First-principles data

compound	symmetry	system	theory	remark	result	experimental value
trigonal indium aluminum antimonide (In2AlSb3)	P3m1	-	GW (G₀W₀@PBE)	-	calculated band gap 0.75 eV	-
hexagonal Al1 As1 B1 N1	P-6m2	+1% biaxial strain parallel to (0001)	SCAN	-	hole mass (harmonic mean over directions) 1.010 m_e	-
V5B2Si T2 phase	-	-0.8% biaxial strain parallel to (100)	PET-OMat-S (machine-learned potential)	-	energy relative to the unstrained cell 2.275 meV/atom; mean in-plane stress, positive in tension -4.056 GPa	-
monoclinic lead cadmium selenide (PbCdSe2)	Cm	constrained to the PbZnSe2 lattice	rev-vdW-DF2	doubtful: the gap is so narrow that the bands may be crossed or inverted	calculated smallest direct gap 0.943 eV	-
rhombohedral zinc silicon nitride	R3m	P = 9 GPa	GLLB-SC	-	calculated smallest direct gap 2.114 eV	-
CsCl-type MnZn	-	-	r²SCAN	-	volume 14.1 Å³/atom	volume = 14.47 Å³/atom (diffraction)
monoclinic zirconium titanium oxide (ZrTi3O8)	P2	-	r²SCAN	without LO-TO splitting	highest zone-center phonon 809 cm-1	-
KNbO3	Pm-3m	+1.2% uniaxial strain along [111]	r²SCAN	-	energy relative to the unstrained cell 1.333 meV/atom; uniaxial stress, positive in tension 3.110 GPa	-